First-principles data

Within LDA, Sn2Ir in Fm-3m (remark: doubtful: it includes the strain energy of another functional's geometry) is found to have a formation enthalpy of -0.30 eV atom⁻¹. PdTiSi2 in Pmn2_1 was studied in WC, where its density of states N(E) averaged over approximately E_F ± 0.2 eV equals 0.436 states/eV per atom. Within mBJ, a neutral F interstitial in ZrGeO4 in P4/nbm (24-atom cell) is found to have a theoretical largest energy gap near the Fermi level of 4.755 eV and a theoretical ε(lowest unoccupied) − ε(highest occupied) of 0.000 eV. Within HSE03, a 2D sheet of GeSb2S2Te2 in R3m (1L nanosheet) (remark: doubtful) is found to have an ionization potential of 6.54 eV. Within PBEsol, the (010) surface of LaAu in Cmcm (17.0 Å film) is found to have an E_vac − E_F of 2.77 eV. The neutral V_Zr defect (next to 6 Pt, 5 Si and 4 Zr) in ordered Zr0.75Ti0.25PtSi in Pm (24-atom simulation cell, with respect to the elemental phases) was studied in PET-MAD-S 1.6 (machine-learned potential), where its defect formation enthalpy ΔH_f equals 3.75 eV. The (010) surface of W3GeSi5 in Fmm2 (20.5 Å thick) was studied in PBEsol, where its E_vac − E_F equals 4.41 eV. Within PBEsol+D3, the (11-20) surface of GaInS3 in R3c (6.4 Å thick) is found to have a theoretical minimum direct energy gap of 1.123 eV. Experimentally, bulk GaInS3 (P61) has a band gap of 2.73 eV (imaging spectroscopic ellipsometry). The (100) surface of ZrCo2Si2 in I4/mmm (3.7 Å thick) was studied in PBEsol, where its density of states N(E) averaged over approximately E_F ± 0.2 eV equals 0.882 states/eV per atom. Within PET-MAD-S 1.6 (machine-learned potential), Ga2S2Se in Cc is found to have a mean atomic volume of 22.9 Å^3/atom. The neutral V_Te defect (site 1 of 3) in ordered MoSe0.5Te1.5 in P3m1 (supercell size: 24 atoms) was studied in B3LYP, where its theoretical largest energy gap near the Fermi level equals 1.087 eV and its theoretical ε(lowest unoccupied) − ε(highest occupied) equals 1.087 eV. KTaO3 in R-3 was studied in r2SCAN, where its formation enthalpy equals -2.90 eV atom⁻¹. In experiments on KTaO3 (perovskite, Pm-3m), the formation enthalpy is -1408 kJ/mol (powder, calorimetry). Within LAK, the (100) surface of ordered RuSbTe0.5S0.5 in P2_1 (11.9 Å thick) (remark: doubtful: it includes the strain energy of another functional's geometry) is found to have a specific surface energy of 0.84 J/m2. The neutral Si_Ge defect in ordered Ge1.5Si1.5N4 in P-6 (28-atom simulation cell, with respect to the elemental phases) was studied in PBEsol, where its defect formation enthalpy ΔH_f equals -2.43 eV. Sn2Mn3VTa2 in Amm2 was studied in PBEsol, where its magnetic moment equals 0.59 μB/atom. Within PBE+D3(BJ), the neutral S_In defect (4-fold site) in In2CS in P3m1 (36-atom simulation cell, with respect to the elemental phases) (remark: doubtful: it includes the strain energy of another functional's geometry) is found to have a defect formation enthalpy ΔH_f of 0.70 eV.